First-principles data

We ran rVV10 on LaCoAuGa2 in P4/nmm and found that its formation energy is -0.49 eV per atom.
We ran PBEsol on HfAu8 in #139 and found that its formation energy is -0.19 eV per atom.
When Y4Pd2ZnGa in #166 (in the Y4Cu2ZnGa lattice) is calculated with PBEsol, the bulk modulus is 90 GPa.
We ran LDA on RuWO5 in #15 and found that its net magnetic moment is 0.00 μB per atom.
We ran vdW-DF-cx on Sc2CoGaGe in #12 (under uniaxial strain of -3% in the [100] direction) and found that its theoretical band gap is 0.00 eV.
When Ga5AlN4Sb2 in #156 is calculated with PBEsol, the density of states within about 0.4 eV of the Fermi level is 0.197 states/eV per atom.
When ordered Hf0.8Zr0.2S2 in #12 is calculated with B3PW91, the theoretical smallest direct gap is 2.185 eV.
We ran LDA on Sn3S2Se4 in #164 (P-3m1 ordering, 17% unlike pairs) (remark: doubtful: it includes the strain energy of another functional's geometry) and found that its formation energy is -0.38 eV per atom.
We ran r2SCAN on CrPt9Au2 in #123 (remark: doubtful) and found that its bulk modulus is 238 GPa.
When PtAgIr6 in #123 is calculated with HSE12s, the density of states within about 0.2 eV of the Fermi level is 1.052 states/eV per atom, the shear modulus (Hill average) is 141.0 GPa, the Young's modulus (Hill average) is 370.1 GPa, the elastic constant C11 is 494.1 GPa, the elastic constant C12 is 253.5 GPa and the elastic constant C13 is 246.4 GPa.
When RbMgIrCl6 in P312 is calculated with PBEsol (remark: without LO-TO splitting), the highest zone-center phonon frequency is 330 cm⁻¹.
When CdZn5S5Se in #156 is calculated with Stillinger-Weber (force field) (remark: without LO-TO splitting), the highest zone-center phonon frequency is 461 cm⁻¹.
When FeCo5Mg2 in #139 is calculated with MACE-MPA-0 (machine-learned potential), the formation energy is 0.08 eV per atom.
When Ca2Li2STeF2 in #99 is calculated with HSE06, the onset of strong absorption (10 per μm) is 4.423 eV, the reflectance at 589 nm is 13.66 %, the refractive index at 589 nm is 2.172, the extinction coefficient at 589 nm is 0.000, the refractive index at 193 nm is 2.026 and the extinction coefficient at 193 nm is 1.638.
When BeTe in F-43m (-2.4% uniaxial strain along [110]) is calculated with PET-MAD-S 1.6 (machine-learned potential), the volume is 22.3 Å³ per atom.
We ran LDA+U on LuNb2Al4 in #139 and found that its density of states within about 0.2 eV of the Fermi level is 0.499 states/eV per atom.
We ran PET-MAD-S 1.6 (machine-learned potential) on RbK2Cu3Sb2 in #166 (remark: without LO-TO splitting) and found that its highest zone-center phonon frequency is 251 cm⁻¹.
When rock-salt niobium carbide ((110) in-plane biaxial strain of +1.6%) is calculated with r2SCAN, the volume is 11.5 Å³ per atom. As measured, unstrained NbC (Fm-3m) has a volume of 11.16 Å³/atom (diffraction).
We ran LC-ωPBE on SiBi4Te7 in #164 ((0001) in-plane biaxial strain of -1.5%) and found that its theoretical band gap is 4.56 eV.
When beta-molybdenum monoboride (under uniaxial strain of -0.8% in the [010] direction) is calculated with r2SCAN+D3(BJ)-ATM, the volume is 10.2 Å³ per atom. In the lab, unstrained MoB (I41/amd) shows a volume of 10.23 Å³/atom (diffraction).
We ran r2SCAN on CaGaSbS in #160 (remark: doubtful) and found that its hole mass (harmonic mean over directions) is 0.174 m_e.
When La2Al2Pb3Ge in #156 is calculated with HSE06, the theoretical band gap is 0.00 eV.
We ran rev-vdW-DF2 on fluorine (F) in #14 and found that its theoretical band gap is 2.60 eV.
When Ta8AlP3 in P422 is calculated with r2SCAN, the density of states within about 0.4 eV of the Fermi level is 0.568 states/eV per atom.